First-principles data

Task: estimate the MACE-MPA-0 (machine-learned potential) result for YGaAl₂O₆ (R32) (R32 ordering, 0% unlike pairs).
Answer: volume 10.4 Å³ per atom

Task: estimate the DFT-PBE result for Al₆P₅As (P3m1) (at 3 GPa).
Answer: mean electron effective mass 0.32 electron masses

Q: What does DFT-PBE give for Pb7S4Se3 (R-3m) (-1% uniaxial strain along [11-20])?
A: The energy relative to the unstrained cell is 0.543 meV/atom and the uniaxial stress, positive in tension is -0.616 GPa.

Q: What does PET-MAD-S 1.6 (machine-learned potential) give for NaLiTaNbO₆ (R3) (+1% strain along [11̄00], no Poisson relaxation)?
A: The energy relative to the unstrained cell is 0.730 meV/atom and the uniaxial stress, positive in tension is 2.006 GPa.

Task: estimate the vdW-DF-C09 result for SrAuAs (P63/mmc) (-1.5% biaxial strain in the (10-10) plane) (remark: without LO-TO splitting).
Answer: highest zone-center phonon frequency 184 cm⁻¹

Task: estimate the DFT-PBEsol result for FeNiP2Br2 (Pm) (-3.6% biaxial strain in the (001) plane).
Answer: lattice constant a 5.087 Å, lattice constant b 3.265 Å, lattice constant c 5.734 Å, density 5.865 g/cm³, mean distance to the nearest neighbour 2.249 Å and shortest distance from P to its first shell of neighbours 2.132 Å

Task: estimate the DFT-PBE result for ScGaAl2N4 (Pm).
Answer: mean electron effective mass 0.32 electron masses

Task: estimate the DFT-PBEsol result for MgCd2ZnS4 (P3m1) (-3.6% uniaxial strain along [11-20]).
Answer: volume 22.5 Å³ per atom

Q: What does PET-OMat-S (machine-learned potential) give for TaWMo₂P₄ (Pmm2)?
A: The shear modulus (Hill average) is 134.7 GPa, the Young's modulus (Hill average) is 333.2 GPa, the Poisson's ratio (Hill average) is 0.236, the longitudinal speed of sound in a polycrystal is 6.417 km/s, the transverse speed of sound in a polycrystal is 3.770 km/s and the elastic Debye temperature is 505.6 K.

Q: What does r2SCAN+rVV10 give for an atomically thin sheet of Ge₂SeTe?
A: The electron affinity is 3.60 eV.

Q: What does PET-MAD-S 1.6 (machine-learned potential) give for ZrSiC2 (P63mc)?
A: The volume is 13.5 Å³ per atom.

Q: What does DFT-PBEsol give for KH2PO3S (Cm) (+1% biaxial strain in the (010) plane, other dimensions held)?
A: The energy relative to the unstrained cell is 0.103 meV/atom and the mean in-plane stress, positive in tension is 0.481 GPa.

Task: estimate the rev-vdW-DF2 result for titania (TiO₂) (P3₂21).
Answer: volume 16.9 Å³ per atom
Experiment gives TiO2 (P42/mnm) a volume of 10.41 Å³/atom (diffraction).

Q: What does SevenNet-l3i5+D3(BJ) (machine-learned potential) give for Sr₃HfTiO₇ (I4mm) (biaxially strained by +2.4% in the (001) plane)?
A: The volume is 14.4 Å³ per atom.

Q: What does DFT-PBEsol give for AuAg₃In₂ (P6̄m2) (at 4 GPa)?
A: The change in volume is -3.477 %.

Task: estimate the DFT-PBEsol result for Fe₄Co (R3̄m) (biaxially strained by -1.2% in the (0001) plane) (remark: doubtful).
Answer: lattice constant a 2.376 Å, lattice constant c 29.64 Å, density 9.706 g/cm³, mean distance to the nearest neighbour 2.376 Å, shortest distance from Fe to its first shell of neighbours 2.376 Å and longest distance from Fe to its first shell of neighbours 2.420 Å

Q: What does r2SCAN+D3(BJ) give for WMoSe₂Te₂ (P6̄m2) (biaxially strained by -0.75% in the (0001) plane)?
A: The volume is 22.6 Å³ per atom.

Task: estimate the DFT-PBEsol result for K₂As₂SnS₆ (P3̄) (-0.75% [112̄0] uniaxial strain).
Answer: theoretical band gap 1.23 eV
In the lab, unstrained K2As2SnS6 (P-3) shows a band gap of 1.89 eV (powder, diffuse reflectance).

Task: estimate the optB88-vdW result for SnGeBi2Te5 (R3m).
Answer: formation energy -0.21 eV per atom

Task: estimate the DFT-PBE result for TiWO5 (Pmn21) (-0.75% biaxial strain in the (100) plane).
Answer: volume 13.4 Å³ per atom

Task: estimate the DFT-PBEsol result for Cr₅P₄I₄ (P3m1) (biaxially strained by +1% in the (0001) plane).
Answer: net magnetic moment 0.97 μB per atom

Task: estimate the revPBE result for LiNbO3-type lithium metatantalate (relaxed from the Cc phase).
Answer: volume 11.2 Å³ per atom
In the lab, it shows a volume of 10.57 Å³/atom (293 K, diffraction).

Task: estimate the SevenNet-l3i5 (machine-learned potential) result for ScGaAl₂O₆ (R3).
Answer: bulk modulus 199 GPa

Q: What does DFT-r2SCAN give for TiMo₃Fe₈ (P3m1)?
A: The density of states within about 0.4 eV of the Fermi level is 1.333 states/eV per atom.

Task: estimate the SevenNet-0 (machine-learned potential) result for Ni₃Sb (Pm3̄m) (remark: without LO-TO splitting).
Answer: highest zone-center phonon frequency 196 cm⁻¹

Task: estimate the DFT-PBE result for Ba3BPO3 (P63/mmc).
Answer: theoretical smallest direct gap 1.819 eV

Task: estimate the DFT-r2SCAN result for Mo3Zr2N5 (R-3m) (on the lattice of Ti3Zr2N5).
Answer: density of states within about 0.2 eV of the Fermi level 0.438 states/eV per atom

Task: estimate the PW91 result for tantalum mononitride (TaN) (P6₃mc) (remark: doubtful: it includes the strain energy of another functional's geometry).
Answer: energy relative to the P-62m structure 412.0 meV/atom

Q: What does DFT-PBE give for Sr₂TiCrO₆ (P4/mmm) (biaxially strained by -1.5% in the (001) plane)?
A: The density of states within about 0.2 eV of the Fermi level is 0.292 states/eV per atom, the spin polarisation near the Fermi level is 98.83 %, the largest spin moment on one atom is 1.844 μB, the energy relative to the unstrained cell is 5.901 meV/atom and the mean in-plane stress, positive in tension is -5.436 GPa.

Q: What does DFT-PBE give for Ba₂ZrSnO₆ (P4/mmm)?
A: The formation energy is -2.75 eV per atom.

Task: estimate the vdW-DF result for layered Li₂MnO₃ (biaxially strained by -1.5% in the (001) plane).
Answer: net magnetic moment 0.00 μB per atom

Q: What does PET-OMat-S (machine-learned potential) give for MnFeCoNi₉ (Amm2)?
A: The formation energy is -0.06 eV per atom.